First-principles data

Q: What does MACE-MPA-0 (machine-learned potential) give for Al₂Cu₄NbTi in P4/mmm, no. 123 (superlattice with 2/2 periodicity)?
A: The formation energy is -0.17 eV/atom.

Measurements on CrP (Pnma) find a formation enthalpy of -106.7 kJ/mol (298 K).
Task: estimate the vdW-DF2 result for chromium phosphide (CrP) in P6₃/mmc, no. 194 (remark: doubtful: it includes the strain energy of another functional's geometry).
Answer: formation energy -0.16 eV/atom

Experimentally, USi2 (I41/amd) has a formation enthalpy of -129.7 kJ/mol (tetragonal, 298 K).
Task: estimate the r2SCAN result for uranium disilicide (USi₂) in I4₁/amd, no. 141.
Answer: formation energy -0.27 eV/atom

Task: estimate the PET-MAD-S 1.6 (machine-learned potential) result for CuIrRuNb in Pmmm, no. 47.
Answer: formation energy -0.21 eV/atom

Q: What does OFR2 give for RuFeBa₂O₆ in Fm3̄m, no. 225 (remark: doubtful: it includes the strain energy of another functional's geometry)?
A: The formation energy is -2.03 eV/atom.

Task: estimate the PBEsol result for GaLaTeSe in Pm, no. 6 (superlattice with 4/4 periodicity).
Answer: formation energy -1.23 eV/atom

Q: What does SOGGA give for Pd₄Si in Cmmm, no. 65?
A: The formation energy is -0.49 eV/atom.

Task: estimate the r2SCAN result for ordered Mg₀.₅Cd₀.₅Sc₂O in R3̄m, no. 166 (superlattice with 2/2 periodicity).
Answer: formation energy -1.65 eV/atom

Task: estimate the SevenNet-0 (machine-learned potential) result for Hf2Zr3Rh in R-3m.
Answer: formation energy -0.11 eV/atom

Task: estimate the PBEsol result for uranium oxytelluride (UOTe) in P4/nmm, no. 129.
Answer: formation energy -2.02 eV/atom

Measurements on AgTi (P4/nmm) find a formation enthalpy of -3.199 kJ/mol (powder, direct synthesis calorimetry).
Q: What does LDA give for γ-CuTi-type AgTi (remark: doubtful: it includes the strain energy of another functional's geometry)?
A: The formation energy is -0.06 eV/atom.

As measured, SiSe2 (phase not stated) has a formation enthalpy of -177.6 kJ/mol, or -0.6136 eV/atom (single crystal, 298.15 K, fluorine combustion calorimetry).
Q: What does r2SCAN give for SiSe2 in I-42d?
A: The formation energy is -0.51 eV/atom.

Task: estimate the PBEsol result for NiPt₄Fe₃ in I4/mmm, no. 139.
Answer: formation energy -0.20 eV/atom

Task: estimate the PBEsol result for HfScRu in Pmma (2 + 2 superlattice).
Answer: formation energy -0.44 eV/atom

Task: estimate the MACE-MPA-0 (machine-learned potential) result for AgPtRh in P2/c, no. 13 (superlattice with 2/2 periodicity).
Answer: formation energy 0.07 eV/atom

Task: estimate the SevenNet-0 (machine-learned potential) result for NiFeZrHf in Amm2, no. 38.
Answer: formation energy -0.37 eV/atom

Task: estimate the r2SCAN result for Al₅Mo in P6₃22, no. 182.
Answer: formation energy -0.27 eV/atom

Q: What does RPA@r2SCAN give for TiTcNiAl in F-43m?
A: The formation energy is -0.55 eV/atom.

Task: estimate the LAK result for CsRbCd₂SbBi in Pmm2, no. 25 (superlattice with 1/1 periodicity) (remark: doubtful: it includes the strain energy of another functional's geometry).
Answer: formation energy -0.45 eV/atom

Task: estimate the r2SCAN result for Ir3Rh3Sn2 in R-3m (1 + 1 superlattice).
Answer: formation energy -0.10 eV/atom

Q: What does PBEsol give for Al₂ZnCoSc₄ in R3̄m, no. 166?
A: The formation energy is -0.39 eV/atom.

Q: What does optB88-vdW give for FeB-type zirconium monogermanide (remark: doubtful: it includes the strain energy of another functional's geometry)?
A: The formation energy is -0.74 eV/atom.

Q: What does HSE06 give for Ga₂WNb₂Ta in P4mm, no. 99 (superlattice with 1/1 periodicity) (remark: doubtful: it includes the strain energy of another functional's geometry)?
A: The formation energy is -0.17 eV/atom.

Task: estimate the HSE06 result for Sn₃Ni₂ in P3̄m1, no. 164.
Answer: formation energy -0.07 eV/atom

Task: estimate the PBEsol result for RhFeTi₂ in Fm3̄m, no. 225.
Answer: formation energy -0.58 eV/atom

Q: What does rev-vdW-DF2 give for Sn2Zn2TeSSe2 in P3m1 (2 + 2 superlattice)?
A: The formation energy is -0.38 eV/atom.

Q: What does PET-OMAD-S (machine-learned potential) give for Y₃PSbAs in P4/mmm, no. 123 (superlattice with 1/1 periodicity)?
A: The formation energy is -1.44 eV/atom.

Experimentally, SrSiO3 (C2/c) has a formation enthalpy of -1633.9 kJ/mol (298 K).
Task: estimate the SCAN result for cubic perovskite strontium metasilicate (remark: doubtful: it includes the strain energy of another functional's geometry).
Answer: formation energy -3.07 eV/atom

Task: estimate the AM05 result for K₆OS₂ in P3̄m1, no. 164.
Answer: formation energy -0.96 eV/atom

Task: estimate the r2SCAN result for Al₂Ru₃Ti in Cmmm, no. 65.
Answer: formation energy -0.80 eV/atom

Q: What does HSE06 give for LuYGe₂ in Pbcm, no. 57 (superlattice with 2/2 periodicity)?
A: The formation energy is -0.94 eV/atom.

Task: estimate the HSE06 result for Na2SrSeS in P3m1 (1 + 1 superlattice).
Answer: formation energy -1.59 eV/atom